Simulation summary

At the hybrid DFT (HSE06) level, a (100)-oriented AgO₄I surface in No. 121 (film thickness 10.4 Å) shows an electron affinity (EA) of 6.03 eV. According to DFT (r2SCAN), a (010)-oriented W₃V surface in No. 65 (film thickness 6.7 Å) has a γ_surf of 3.52 J/m². According to PBE+D3, a (111)-oriented antifluorite dilithium selenide surface (film thickness 13.7 Å) has an ionization energy of 4.52 eV. At the r²SCAN+D3(BJ) level, a (100)-oriented CdBaPF surface in No. 129 (film thickness 6.6 Å) shows an electron affinity (EA) of 2.73 eV. At the revPBE level, hausmannite (manganomanganic oxide) (remark: not the ground state) shows a maximum local spin moment of 4.517 Bohr magnetons. Measurements on Mn3O4 (I41/amd) find an ordered moment of 4.2 μB (give or take 0.1, for Mn²⁺ on the tetrahedral site, the largest, at 10 K, by neutron diffraction, on a powder of the natural mineral). According to DFT (PBEsol), a (010)-oriented SnSiGe₂ surface in No. 42 (9.9-Å-thick slab passivated with hydrogen) has an electron affinity (EA) of 3.92 eV. According to PET-MAD-S 1.6 (machine-learned potential), wurtzite zinc telluride has an enthalpy of formation of -0.59 eV per atom. In the lab, ZnTe (F-43m) shows a formation enthalpy of -119.2 kJ/mol (experimental value from handbooks). At the DFT (PBE) level, a (101̄0)-oriented indium mononitride surface (film thickness 9.3 Å) shows a γ_surf of 1.19 J/m². At the PET-OMAD-S (machine-learned potential) level, WMoN2 in Pnnm shows a bulk elastic modulus of 360 GPa. At the DFT (LDA) level, Te_{P} in Re₂Na₂AsP in No. 99 (+3% biaxial strain in the (001) plane, 1/4 doping) (remark: doubtful: it includes the strain energy of another functional's geometry) shows a substitutional energy of 0.84 eV. According to DFT (PBEsol), a (112̄0)-oriented GaInNSb surface in No. 160 (film thickness 3.9 Å) has an electron affinity (EA) of 3.66 eV. At the DFT (PBE) level, a (112̄0)-oriented AgCo surface in No. 187 (film thickness 5.3 Å) shows an electron work function of 4.02 eV. According to DFT (LDA), Zr6VTe2 in P-62m has an enthalpy of formation of -0.50 eV per atom. According to DFT (LDA), W substituting for Ta in Ba2LaTaO6 in R-3 (1 in 4) (remark: doubtful) has a total spin magnetic moment of the cell of 0.472 Bohr magnetons and a maximum local spin moment of 0.129 Bohr magnetons. At the rev-vdW-DF2 level, MoWSe₄ in No. 187 shows a cell length a of 3.303 Å and a unit-cell parameter c of 13.07 Å. According to DFT (r2SCAN), a (112̄0)-oriented dimolybdenum nitride surface in No. 166 (film thickness 7.3 Å) has an electron work function of 4.05 eV. When Mo2N (phase not stated) is measured, the work function is 5.33 eV. According to DFT (PBE), TiAl₂ in No. 225 has a V/N of 20.0 Å3/atom. As measured, TiAl2 (Cmmm) has a volume of 16.09 Å³/atom (diffraction). According to MACE-MPA-0 (machine-learned potential), a (110)-oriented Ni₂GeSi surface in No. 25 (film thickness 6.9 Å) has a γ_surf of 0.83 J/m². According to DFT (PBE), CoTiSi in No. 62 has a cell length a of 6.118 Å, a unit-cell parameter b of 3.708 Å, a unit-cell parameter c of 6.888 Å, a volumetric mass density of 5.733 g/cm3, an avg. NN distance rNN of 2.393 Å and a minimum atomic pair distance r_min of 2.283 Å. Experimentally, it has a = 6.1 Å (powder, Guinier X-ray diffraction, on the paper's own axes). At the DFT (LDA) level, a slab cut parallel to the (001) plane of chromium monoboride (approximately 7 Å thick, with Fe on the outermost Cr sites) shows an electron work function of 5.15 eV. According to PW91, the (001) surface of WGe2 in I4/mmm (12.3 Å film) has an electron work function of 4.51 eV. At the DFT (PBE) level, a (001)-oriented MoWSi₄ surface in No. 141 (film thickness 15.6 Å) shows a N(E) within ~0.2 eV of EF of 0.297 states/eV per atom. According to PBE+D3(BJ), I_{Te} (site 4 of 4) in MoSTe in No. 156 (25% I doping) has a N(E) within ~0.4 eV of EF of 0.243 states/eV per atom. At the DFT (PBE) level, a (112̄0)-oriented Zr₂CN surface in No. 166 (film thickness 4.9 Å) shows a γ_surf of 3.09 J/m².